## Eu2MgZnAl6 (#21), (100) in-plane biaxial strain of -1.5%
DFT-PBEsol results
distance from zinc to the furthest atom in its first coordination sphere: 2.560 Å
strain perpendicular to the (100) plane: 0.901 %

## Mg4Nb2O9 (#150), ordering with P321 symmetry, 8% of pairs unlike
DFT-HSE06 results
atomic volume: 10.8 Å³/atom
lab value: Mg4Nb2O9 (P-3c1): volume 10.79 Å³/atom (diffraction)

## CaPtGa6 (P4/mmm)
DFT-r2SCAN results
average DOS within approximately ±0.2 eV of the Fermi level: 0.285 states/eV per atom

## In4Al3PAs6 (R3m)
DFT-HSE06 results
calculated VBM–CBM gap: 1.20 eV

## HgAsP (#24)
PET-OMat-S (machine-learned potential) results
formation energy from the elements: 0.09 eV atom⁻¹

## RbTaCl6 (C2/m)
vdW-DF-C09 results
remark: doubtful
CBM effective mass: 1.42 mₑ

## Ge2SnSiO8 (#47), uniaxial strain ∥ [001]: +1%
DFT-PBEsol results
hole conductivity effective mass (directional harmonic mean): 1.472 mₑ
energy relative to the unstrained structure: 1.174 meV atom⁻¹
longitudinal stress in uniaxial tension (+) or compression (−): 4.162 GPa

## AmOCl (P4/nmm)
DFT-HSE06 results
maximum local spin moment: 5.425 μB